Simulation summary

crystal & space group & system & experimental value & method & remark & result \\
\hline
CuPt-ordered Ga$_{2}$PAs(11-20) surface & - & 7.8 Å film & - & DFT (LDA) & doubtful: it includes the strain energy of another functional's geometry & γ$_{surf}$ 0.9 J m-2 \\
TiHfCN & P4/mmm & (110) surface, 8.9 Å film & - & DFT-PBE & - & nearest-neighbor distance averaged over all atoms 2.142 Å; slab thickness between the outermost nuclei 6.742 Å; minimum distance between any two atoms 2.031 Å \\
TiGeO4 & Cmmm & (010) surface, 9.8 Å film & - & MACE-MPA-0 (machine-learned potential) & - & γ$_{surf}$ 0.9 J m-2 \\
Ni$_{2}$ZnO$_{4}$ & I4$_{1}$/a & In at the Zn position (In$_{Zn}$), 1 in 4 & - & DFT-r2SCAN & - & DOS within ~0.4 eV of E$_{F}$ 0.430 states/eV per atom; spin polarisation near the Fermi level 99.82 %; total spin moment per cell 9.002 μB; highest spin magnetic moment among all atomic sites 1.111 μB \\
Ga$_{3}$InAs$_{4}$(010) surface & Cm & 10.4 Å film & - & revTPSS & doubtful: it includes the strain energy of another functional's geometry & γ$_{surf}$ 0.4 J m-2 \\
rhombohedral boron carbide & R-3m & N at the C position (N$_{C}$) (2-fold site), 1 in 12 & - & DFT-r2SCAN & - & total spin moment per cell 1 μB; highest spin magnetic moment among all atomic sites 0.373 μB \\
Pd$_{2}$CaAs$_{2}$(100) surface & I4/mmm & 6.4 Å film & - & DFT-PBEsol & doubtful & vacuum work function 4.1 eV \\
TiGeSi(010) surface & Fdd2 & 6.4 Å film & - & DFT-PBE & - & DOS within ~0.2 eV of E$_{F}$ 0.949 states/eV per atom \\
SiS$_{2}$ (silicon disulfide) & P4$_{2}$/nmc & - & SiS2 (I-42d): volume 21.34 Å³/atom (diffraction) & r2SCAN+D3(BJ) & - & atomic volume 21 Å³ per atom \\
Mo5B6 & Cmmm & V substituting for Mo (site 1 of 3), 10% V & - & DFT-PBEsol & - & DOS within ~0.4 eV of E$_{F}$ 0.395 states/eV per atom \\
GaAl$_{3}$Ag$_{4}$O$_{8}$ & R-3m & - & - & DFT-PBEsol & - & atomic volume 11 Å³ per atom \\
ZnSrNF & P4/nmm & La at the Sr position (La$_{Sr}$), 25% La & - & DFT-PBE & doubtful & total spin moment per cell 0.200 μB; highest spin magnetic moment among all atomic sites 0.107 μB \\